DFT results

formula & symmetry & case & experiment & functional & remark & result \\
\hline
LaYO3 & Imma & +2% biaxial strain in the (100) plane, other dimensions held & - & PBEsol & - & m_h* (harmonic average over directions) 1.059 m_e; E_strained − E_unstrained 12.03 meV per atom; average in-plane stress (tensile positive) 6.389 GPa \\
Y2C electride & R-3m, No. 166 & - & - & LDA & - & near-Fermi-level density of states (DOS, window half-width ≈ 0.2 eV) 0.956 states/eV per atom; Fermi velocity averaged over the Fermi surface 2.158 10⁵ m/s \\
C14H8Hg2I4S6 & P-1, No. 2 & +1.5% biaxial strain in the (001) plane & unstrained C14H8Hg2I4S6 (P-1): volume 17.91 Å³/atom (100 K, diffraction) & rVV10 & - & V/N 18.2 Å3/atom \\
Ag1 Co2 Ni1 & P21/m, No. 11 & - & - & HSE06 & doubtful: the cell isn't fully relaxed & calculated bandgap 0.00 eV \\
PdS & P63/mmc & +2% biaxial strain in the (0001) plane & - & PBEsol & - & lowest zone-center optical phonon frequency (negative if imaginary) 72.14 cm^-1 \\
brannerite-type ZnV2O6 & C2/m & +3% biaxial strain in the (010) plane & - & PBEsol+DMFT & - & maximum dynamically screened moment of a d shell in the paramagnetic state 0.040 Bohr magnetons; largest instantaneous d-shell magnetic moment 1.468 Bohr magnetons \\
ordered ScTe0.5S0.5 & R3m, No. 160 & - & - & LDA & doubtful: the k-mesh, or the interpolation on it, may be too coarse & near-Fermi-level density of states (DOS, window half-width ≈ 0.2 eV) 0.247 states/eV per atom; Fermi velocity averaged over the Fermi surface 2.744 10⁵ m/s \\
Al4 Co1 Fe1 O8 & F-43m, No. 216 & - & - & r2SCAN & not the ground state & E_form -2.71 eV/atom \\
Pb1 Te5 Zn4 & I-4m2, No. 119 & - & - & PBEsol & - & m_h* (harmonic average over directions) 0.262 m_e \\
Au2 Ni5 Rh4 & P-1, No. 2 & - & - & MACE-MPA-0 (machine-learned potential) & without LO-TO splitting & top zone-centre optical mode 204 cm^-1 \\
C2 Mg1 Ni1 & P4/nmm, No. 129 & - & - & HSE06 & - & V/N 10.2 Å3/atom \\
Ag2 In1 Sb1 Se4 & I-4m2, No. 119 & +1% biaxial strain in the (001) plane & - & PBEsol & - & calculated bandgap 0.00 eV \\
ZrCu8 & I4/mmm & on the lattice of ZrPt8 & - & PBEsol & - & calculated bandgap 0.00 eV \\
Co2 Ir1 Si4 W2 & P3m1, No. 156 & - & - & r2SCAN & - & incompressibility 217 GPa \\
Sc3In & Pm-3m & - & - & HSE06 & - & near-Fermi-level density of states (DOS, window half-width ≈ 0.2 eV) 1.401 states/eV per atom; Fermi velocity averaged over the Fermi surface 2.685 10⁵ m/s; isotropic shear modulus μ (Hill approximation) 27.38 GPa; VRH-averaged elastic modulus E 72.13 GPa; elastic modulus C11 87.57 GPa; elastic modulus C12 54.92 GPa \\
C16H6Cl2N4 & P21/c & at 6 GPa & - & r2SCAN+D3(BJ) & - & m_e* 1.54 m_e \\
ordered SnS0.25Te0.75 & R3m, No. 160 & - & - & r2SCAN & - & V/N 32.0 Å3/atom \\
C14H24Si2 & C2/m, No. 12 & at 0.5 GPa & C14H24Si2 (C2/m): a = 14.083, b = 10.649, c = 5.723 Å (single crystal, 173 K, single-crystal X-ray diffraction, on the paper's own axes) & HSE06+D3 & - & length of lattice vector a 13.72 Å; b-axis length 10.36 Å; c lattice constant 5.501 Å; density ρ 1.105 g/cm^3; mean nearest-neighbour (NN) spacing 1.132 Å; shortest center-to-vertex distance in the C coordination polyhedron 1.082 Å \\
F4 In2 Sn1 & I4/mmm, No. 139 & - & - & rev-vdW-DF2 & - & photon energy at which the absorption coefficient reaches 10 μm⁻¹ 2.318 eV; R at 589 nm 28.43 %; index of refraction n for 589 nm light 3.279; optical constant k at λ = 589 nm 0.125; index of refraction n for 193 nm light 1.534; optical constant k at λ = 193 nm 1.170 \\
Cu2 La1 O4 Y1 & P-3m1, No. 164 & - & - & WC & - & calculated bandgap 2.59 eV \\
Bi2 Ge1 S2 Te2 & Pmm2, No. 25 & at 2 GPa & - & r2SCAN & - & length of lattice vector a 5.812 Å; b-axis length 5.982 Å; c lattice constant 11.70 Å; density ρ 6.610 g/cm^3; mean nearest-neighbour (NN) spacing 2.645 Å; shortest center-to-vertex distance in the S coordination polyhedron 2.271 Å \\
Sn2PtSe6 & P-3m1 & - & - & r2SCAN+rVV10 & - & density ρ 6.776 g/cm^3; mean nearest-neighbour (NN) spacing 2.648 Å; length of lattice vector a 3.792 Å; mean Se-site bond distance (CN = 3) 2.648 Å \\
Cu2 Ge1 Se4 Sr1 & P3221, No. 154 & - & Cu2 Ge1 Se4 Sr1 (Ama2): Debye temperature 240 K (polycrystal, calorimetric, Cp/T against T^2) & MACE-MPA-0+D3(BJ) (machine-learned potential) & - & elastic modulus C44 20.41 GPa; Poisson's ratio (Voigt–Reuss–Hill average) 0.315; polycrystalline longitudinal sound velocity 3.821 km/s; aggregate shear-wave velocity V_S 1.985 km/s; Debye temperature Θ_D from the average sound velocity 231.4 K \\
Co1 Mn1 V6 & Cmmm, No. 65 & - & - & HISS & - & V/N 11.9 Å3/atom \\